formula	symmetry	system	functional	result	experiment
Ir2CuGe	No. 225	-	GGA-PBEsol	magnetic moment per atom 0.00 Bohr magnetons per atom	-
Na2BiS2	P-1	-	r²SCAN+rVV10	magnetic moment per atom 0.00 Bohr magnetons per atom	-
cubic SrGeO3	-	start: r²SCAN	G0W0 from r²SCAN	lowest direct r2SCAN+G0W0 bandgap 3.32 eV; energy difference between the lowest direct and fundamental quasiparticle gaps (G₀W₀, r²SCAN starting point) 0.74 eV	smallest direct gap 3.5 eV (cubic perovskite)
Sr4YBi2AlO12	No. 2	-	HSE06 hybrid DFT	calculated direct band gap 3.10 eV; calculated band-gap energy (incl. SOC) 3.04 eV	-
MnIn31As31Se	No. 160	-	r²SCAN+rVV10	volume 28.0 Å³/atom	-
TaMoN	No. 129	(001) facet	r2SCAN meta-GGA	work function Φ 2.68 eV	-
Li2Ta5Ru3Ir3Al2Sn3	No. 44	-	r2SCAN meta-GGA	volume 16.5 Å³/atom	-
MgHfN2	I41/amd	-	r2SCAN meta-GGA	mass density 8.59 g/cc; formation energy ΔEcp relative to the most competing phases -158 meV/atom; energy of cohesion 6.09 eV/atom	-
ZnSc4Hf(AsO4)6	No. 44	-	r2SCAN meta-GGA	K0 165 GPa	-
Ti2Ir	No. 139	(110) facet	r2SCAN meta-GGA	surface energy γ 2.30 J/m2	-
TaNi	No. 129	compare: mixture	GGA-PBEsol	band gap calculated with the PBEsol functional 0.00 eV	-
Ba3ZnO4	P4/mmm	-	r2SCAN meta-GGA	magnetic moment per atom 0.00 Bohr magnetons per atom	-
Na2CuP	No. 63	-	DD-r²SCANH with spin-orbit coupling	calculated band-gap energy 1.39 eV	-
MnCl2	No. 164	-	r²SCAN+rVV10	exfoliation energy per unit area 12.8 meV/Å²	-
Ba2Al2Se5	No. 61	-	r²SCAN+rVV10	shear modulus 20 GPa; elastic modulus (E) 52 GPa	-
HfB2O5	No. 152	-	r2SCAN meta-GGA	mass density 6.97 g/cc; formation energy ΔEcp relative to the most competing phases 126 meV/atom; energy of cohesion 7.03 eV/atom	-